crystal, space group, case, functional, theoretical E_g [eV], observed
LaRhO3, Pnma, -, HSE06+D3, 2.20, band gap 1.35 eV
Ba1 In2 O4, P2_1/c, -, r²SCAN+D4, 1.89, "band gap 2.8 eV (monoclinic, powder, diffuse reflectance)"
BaCuSF (barium copper sulfide fluoride), P4/nmm, based on the r2SCAN crystal structure, DD-RSH-CAM with spin-orbit coupling, 3.74, "band gap 3.2 eV (298 K, bulk sample, undoped)"
Ruddlesden-Popper distrontium titanate, I4/mmm, -, HSEsol, 3.56, "band gap 3.46 eV (K2MgF4-type layered perovskite, powder, diffuse reflectance spectroscopy)"
spinel zinc gallium oxide, -, -, r²SCAN+D3, 3.29, -
delta-diyttrium trisulfide, -, based on the r2SCAN crystal structure, HISS, 2.81, band gap 2.58 eV (monoclinic)
stannite copper cadmium tin selenide, -, -, r²SCAN+rVV10, 0.00, band gap 0.96 eV (tetragonal)
RhAs3 (rhodium triarsenide), Im-3, -, PBE0, 0.60, -